Simulation summary

Q: What does DFT (PBEsol) give for Zr2AgZn (P4/mmm)?
A: The volume per atom is 18.5 Å^3/atom.

Task: estimate the hybrid DFT (HSE06) result for the Ca-Mg-In compound CaMgIn (P4/nmm, No. 129) (at a pressure of 2 GPa).
Answer: volume per atom 26.9 Å^3/atom

Q: What does DFT (r2SCAN) give for OsPdSb (F-43m)?
A: The volume per atom is 18.6 Å^3/atom.

Q: What does BLYP give for Ga3AlP2Sb2 (Cmm2, No. 35) (+1.5% [001] uniaxial strain)?
A: The volume per atom is 27.3 Å^3/atom.

Q: What does hybrid DFT (HSE06) give for NaBeAs (sodium beryllium arsenide) (P-6m2, No. 187)?
A: The volume per atom is 19.1 Å^3/atom.
Experiment gives NaBeAs (P63/mmc) a volume of 18.85 Å³/atom (diffraction).

Task: estimate the hybrid DFT (HSE06) result for the Mg-Cd-Zr-Zn compound MgCd3Zr4Zn4 (I4mm, No. 107).
Answer: volume per atom 19.7 Å^3/atom

Task: estimate the DFT (LDA) result for TiO2 (titanium oxide) (Pna2_1, No. 33).
Answer: volume per atom 23.8 Å^3/atom
Experimentally, TiO2 (P42/mnm) has a volume of 10.41 Å³/atom (diffraction).

Q: What does PET-OMAD-S (machine-learned potential) give for Al2Te3Se2 (Cm, No. 8)?
A: The volume per atom is 27.7 Å^3/atom.